First-principles data

InGaAlAs3 in Fdd2; revTPSS; computed bandgap 0.8 eV
Sn3Ge3N8 in P-6; HSE06@PBE; computed bandgap 1.7 eV
In2P3 in C2/m, on the lattice of Au2P3; DFT-PBEsol; computed bandgap 0.0 eV
SnSi3 in P-4m2, +2% biaxial strain in the (110) plane; DFT-HSE06; computed bandgap 0.6 eV
CuInF4 in C2/m, -2.4% biaxial strain in the (001) plane; LDA (VWN); computed bandgap 0.0 eV
AlBN2 in R3m; DFT (LDA); computed bandgap 3.0 eV
Zn2SSe in P3m1; TASK; computed bandgap 3.2 eV
Cd2Ti2P3Cl3 in C2/m, at 4.5 GPa; DFT (LDA) (remark: doubtful: the gap is so narrow that the bands may be crossed or inverted); computed bandgap 0.0 eV
InAu3O2 in Pmma, +2.25% uniaxial strain along [001]; DFT-r2SCAN; computed bandgap 0.0 eV
Ti2SiGe in Pmmm, -0.75% biaxial strain in the (001) plane; DFT-PBE; computed bandgap 0.0 eV
Mo2Se3Te in P3m1; HSE06@PBE; computed bandgap 1.1 eV; vs expt.: Mo2Se3Te (alloy, P63/mmc): optical gap = 1.42 eV (1 layer, photoluminescence peak)
SrAuBi in P6_3/mmc; DFT-HSE06; computed bandgap 0.0 eV
Sr2TiN2F2 in I4/mmm; WC; computed bandgap 0.3 eV
B2 CoFe in Pm-3m, at 12 GPa; DFT-PBEsol; computed bandgap 0.0 eV; vs expt.: CoFe (phase not stated) at ambient pressure: band gap = 0 eV (metallic, no gap)
BAl3As4 in Amm2, +1.5% biaxial strain in the (100) plane; HSE06@PBE; computed bandgap 1.0 eV
hübnerite (manganese tungsten oxide), +4.5% biaxial strain in the (100) plane; DFT-PBE; computed bandgap 0.9 eV
Al3PAs2 in Cmc21, +3% uniaxial strain along [010], other dimensions held; rSCAN; computed bandgap 1.9 eV
HfTiNb2C2N2 in P3m1, +1% uniaxial strain along [11-20]; AM05; computed bandgap 0.0 eV
MgZnO2 in R-3m; HSE06@PBE; computed bandgap 4.5 eV; vs expt.: Mg0.5Zn0.5O (alloy): band gap = 4.5 eV (film)
Li2TaPO6 in R-3; RPBE; computed bandgap 3.6 eV
Pb2ScNbO6 in Pmm2; r2SCAN+rVV10; computed bandgap 2.7 eV; vs expt.: Pb2ScNbO6 (alloy, Pm-3m): band gap = 3.2 eV (optical absorption edge)
LiAgH3 in R3c; DFT-PBE; computed bandgap 0.0 eV
indium(II) telluride in C2/m; PBE0@PBE (remark: doubtful: the step to a band edge, which was taken from another method's bands, may not hold here); computed bandgap 1.0 eV; vs expt.: InTe (I4/mcm): band gap = 0.22 eV (polycrystal, optical absorption)
CdZnS2 in P6_3mc, -2% biaxial strain in the (10-10) plane; DFT (LDA); computed bandgap 1.5 eV